First-principles data

PBEsol gives orthorhombic Cu₆BiSbSe₈ (Amm2) (under biaxial strain of +1.2% in the (001) plane) a volume of 23 Å³ per atom.

PBEsol gives Ag7In (Fm-3m) a volume of 17 Å³ per atom.

r2SCAN gives orthorhombic Pd₂Fe₃Co₂ (Imm2) (remark: doubtful: it relaxed to a cell whose proportions differ from the given one's by over 8%) a volume of 13 Å³ per atom.

PET-OMat-S (machine-learned potential) gives AuCu3 (I4/mmm) (+3% uniaxial strain along [001]) a volume of 13 Å³ per atom. Measurements on unstrained AuCu3 (Pm-3m) find a volume of 13.08 Å³/atom (diffraction).

HISS predicts that L12 TiIr₃ (under 4 GPa) has a volume of 14 Å³ per atom. In the lab, TiIr3 (Pm-3m) at ambient pressure shows a volume of 14.21 Å³/atom (diffraction).

MACE-MPA-0+D3(BJ) (machine-learned potential) gives Au2HgGeS4 (Pmn21) a volume of 22 Å³ per atom.

HSE06 predicts that orthorhombic Fr₃RbCu₄ (Pmmm) (under biaxial strain of +0.5% in the (001) plane) has a volume of 44 Å³ per atom.

SevenNet-0 (machine-learned potential) predicts that cubic LaLi₅ (F4̄3m) has a volume of 24 Å³ per atom.

PBEsol predicts that rhombohedral HgCd₄Te₅ (R3m) has a volume of 34 Å³ per atom.

HSE06 gives hexagonal LaV₂ (P6/mmm) (remark: not the ground state; doubtful: it relaxed to a cell whose proportions differ from the given one's by over 8%) a volume of 21 Å³ per atom.

HSE06+D3 gives monoclinic C₄H₄N₈O₂ (P2₁/c) ([001] axis strained uniaxially by -1.2%) a volume of 10 Å³ per atom. Measurements on unstrained C4H4N8O2 (P21/c) find a volume of 10.03 Å³/atom (153 K, diffraction).

r2SCAN gives trigonal TiCo₂Si₆ (P3̄m1) (under biaxial strain of -3% in the (112̄0) plane) a volume of 13 Å³ per atom.

mBEEF gives trigonal Cd₂SnSSe₂ (P3̄m1) a volume of 24 Å³ per atom.

r2SCAN gives orthorhombic copper zinc silicon selenide (under biaxial strain of +2% in the (010) plane) a volume of 22 Å³ per atom.

optB88-vdW predicts that monoclinic YLuCl₂Br₄ (C2) has a volume of 32 Å³ per atom.

r2SCAN gives orthorhombic Ga₄AlAs₂Sb₃ (Imm2) a volume of 26 Å³ per atom.

PBEsol predicts that HfZr3Pt4Pd8 (I4/mmm) has a volume of 16 Å³ per atom.

MACE-MPA-0 (machine-learned potential) gives trigonal PtCu₅In₄ (P3m1) a volume of 18 Å³ per atom.

PBEsol predicts that orthorhombic ScCoBC (Pmc2₁) has a volume of 11 Å³ per atom.

PBEsol gives orthorhombic HfRh₅ (Cmmm) a volume of 15 Å³ per atom.

r2SCAN-L predicts that Cr (Im-3m) has a volume of 11 Å³ per atom. Measurements on it find a volume of 11.99 Å³/atom (diffraction).

PBEsol gives orthorhombic Ti₂Ta₃V₃ (Immm) (under 10 GPa) a volume of 15 Å³ per atom.

rVV10 predicts that tetragonal C₅H₁₂O₄ (I4̄) (under 2 GPa) has a volume of 7 Å³ per atom. Experiment gives C5H12O4 (I-4) at ambient pressure a volume of 7.49 Å³/atom (15 K, diffraction).

optB88-vdW gives delta-tungsten mononitride (P6̄m2) ([0001] axis strained uniaxially by +1.5%) a volume of 10 Å³ per atom. Measurements on unstrained WN (P-6m2) find a volume of 10.23 Å³/atom (diffraction).

HSE06 predicts that monoclinic La₄CoBi₂ (P2₁/m) has a volume of 32 Å³ per atom.

PET-MAD-S 1.6 (machine-learned potential) gives tetragonal BaHgAsF (P4/nmm) (under 1.5 GPa) a volume of 23 Å³ per atom.

rev-vdW-DF2 gives CrPd2O6 (C2/m) (spins alternating (110) planes) a volume of 11 Å³ per atom.

PBEsol+D3(BJ) predicts that tetragonal U₂Cu₄As₅ (I4/mmm) has a volume of 16 Å³ per atom.

PBEsol gives rhombohedral Co₂AgSi₄ (R3̄m) a volume of 14 Å³ per atom.

PBEsol predicts that Nb4ZrC3 (P63/mmc) has a volume of 13 Å³ per atom.

HSE06 gives trigonal Li₁₄Mn₂O₉ (P3̄) (under biaxial strain of +2% in the (0001) plane) a volume of 10 Å³ per atom.

rVV10 predicts that tetragonal lead disulfide (P4₂/nmc) has a volume of 27 Å³ per atom.